Calculated properties

DD-r2SCANH gives C6Al2Cl10N2S4 (space group P-1, #2) a calculated E_g (direct) of 2.520 eV.
DFT-PBEsol gives hexagonal lanthanum oxysulfide a calculated VBM–CBM gap of 2.97 eV.
DFT-r2SCAN gives Cs2PuO2Br4 (space group C2/m, #12) (remark: doubtful: it includes the strain energy of another functional's geometry) a ΔE_f of -2.20 eV per atom.
DFT (LDA) gives C4H4S2 (space group P2_1, #4) a m_e* of 4.35 mₑ.
DD-r2SCANH gives PbB2ZrO6 (space group R-3, #148) (at 4 GPa) a calculated VBM–CBM gap of 6.33 eV.
PET-OMat-S (machine-learned potential) gives HfZr3NbN5 (space group Imm2, #44) (+6.75% shear strain between [001] and [010]) a strain energy of 14.49 meV per atom and a shearing stress (τ) of 6.139 GPa.
DFT-PBEsol predicts that LaZr2Sn (space group Cmcm, #63) has a density of states N(E) averaged over approximately E_F ± 0.2 eV of 1.200 states/eV per atom, a Voigt–Reuss–Hill shear modulus of 22.69 GPa, a Hill Young's modulus E_H of 61.01 GPa, a Hill-averaged Poisson ratio of 0.345, a longitudinal sound velocity v_l (polycrystalline) of 3.736 km s⁻¹ and a speed of sound (shear waves, polycrystal) of 1.818 km s⁻¹.
DFT-HSE06 predicts that K5PtAuO2 (space group P4/mmm, #123) has a calculated E_g (direct) of 0.821 eV.
SCAN+rVV10 predicts that C3IN (space group P2_1/m, #11) (remark: doubtful) has a hole eff. mass (directional harmonic avg.) of 1.860 mₑ.
r2SCANh gives SiHBr3 (space group P63) a calculated E_g (direct) of 6.202 eV.
DFT-HSE06 gives Sr2LuFeO6 (space group Fm-3m, #225) (+2% biaxial strain in the (001) plane, other dimensions held) (remark: not the ground state) a calculated VBM–CBM gap of 1.39 eV.
HSE06+D3 predicts that CF2OS (space group P2_1/c, #14) (-2.25% biaxial strain in the (010) plane) has a lattice parameter a of 5.677 Å, a unit cell dimension b of 9.445 Å, a c-axis lattice parameter of 6.545 Å, a theoretical density of 2.061 g/cm3, a mean nearest-neighbor separation of 1.381 Å and a shortest C–neighbor distance in the first coordination shell of 1.188 Å.
MACE-MPA-0 (machine-learned potential) gives LiSc2BiO6 (space group R3) (R3 order with 12% unlike pairs) a V/N of 13.0 Å^3/atom.
DFT-HSE06 gives Ga2Al2B3Sb7 (space group R3m, #160) a calculated VBM–CBM gap of 0.22 eV.
DFT-HSE06 predicts that Sn2BiNbO6 (space group R3, #146) (+4.5% uniaxial strain along [11-20]) has a calculated E_g (direct) of 3.234 eV and a hole eff. mass (directional harmonic avg.) of 0.608 mₑ.
SevenNet-0 (machine-learned potential) gives MgZnZr2P4O16 (space group C2/m) a V/N of 12.5 Å^3/atom.
DFT (LDA) predicts that Ga4NP3 (space group P3m1) has a V/N of 17.8 Å^3/atom.
DFT-PBEsol predicts that Tl2VCl5Br (space group I4mm, #107) has a ΔE_f of -1.11 eV per atom.
DFT-PBEsol gives tetragonal molybdenum monoboride (+1% uniaxial strain along [001]) a V/N of 10.2 Å^3/atom. As measured, unstrained MoB (I41/amd) has a volume of 10.23 Å³/atom (diffraction).
MN12-SX predicts that Pb4SSe2Te (space group F222, #22) (remark: doubtful) has an optical extinction coefficient at a wavelength of 589 nm of 0.557.
DFT-r2SCAN predicts that W4Ir2PtAg (space group Pmm2, #25) (+1% biaxial strain in the (001) plane, other dimensions held) has a mean nearest-neighbor separation of 2.777 Å, a shortest Ir–neighbor distance in the first coordination shell of 2.762 Å and a distance from iridium to the furthest atom in its first coordination sphere of 2.864 Å.
DFT-PBEsol gives Ag2SnSSe2 (space group Cmc2_1, #36) (+3.38% shear strain between [010] and [100]) a strain energy of 1.120 meV per atom and a shearing stress (τ) of 0.412 GPa.
rVV10 predicts that C10Br8N2 (space group P2_1/c, #14) has a bulk modulus B of 13 GPa.
vdW-DF2 predicts that Sc2RuPd (space group Fm-3m, #225) has a density of states N(E) averaged over approximately E_F ± 0.2 eV of 0.412 states/eV per atom and a mean Fermi speed of 4.591 10⁵ m/s.
DFT-HSE06 gives Ag2ScAsSe4 (space group Imma, #74) a calculated VBM–CBM gap of 0.37 eV.
evGW0@r2SCAN gives aluminum niobate (AlNbO4) (space group P2_12_12, #18) (+0.5% biaxial strain in the (100) plane) a calculated E_g (direct) of 4.460 eV.
PET-OMAD-S (machine-learned potential) predicts that copper germanate (CuGeO3) (space group P2_1/c, #14) (+3% biaxial strain in the (001) plane) has a V/N of 10.6 Å^3/atom. As measured, unstrained CuGeO3 (Pmma) has a volume of 11.95 Å³/atom (diffraction).
SCAN predicts that magnesium germanium phosphide (MgGeP2) (space group I-42d, #122) (+3% biaxial strain in the (001) plane) has a m_e* of 0.37 mₑ.
DFT-PBEsol predicts that V8Au (space group I4/mmm, #139) (-1% uniaxial strain along [001]) has a density of states N(E) averaged over approximately E_F ± 0.2 eV of 0.983 states/eV per atom, a strain energy of 0.869 meV per atom and a uniaxial stress (tension positive) of -2.067 GPa.
DFT-r2SCAN gives KLaZrSnO6 (space group I-4) (+2% biaxial strain in the (110) plane, other dimensions held) (remark: doubtful) a m_e* of 0.72 mₑ.
DFT-PBEsol predicts that SiGe (space group P-4m2, #115) (+1% biaxial strain in the (100) plane) has a V/N of 21.8 Å^3/atom.
DFT-HSE06 gives Sc2GaAl3 (space group R-3m, #166) a density of states N(E) averaged over approximately E_F ± 0.2 eV of 0.426 states/eV per atom, a Voigt–Reuss–Hill shear modulus of 72.89 GPa, a Hill Young's modulus E_H of 173.4 GPa, a C11 of 189.6 GPa, a C12 of 43.08 GPa and a C13 of 48.14 GPa.